r2SCAN+D4 run on Rh2Si (space group Pnma) finished: atomic volume = 13.0 Å³ per atom
PBE+D3 run on CsGeB3O7 (space group #33) finished: atomic volume = 13.9 Å³ per atom; vs measured: volume 13.69 Å³/atom (293 K, diffraction)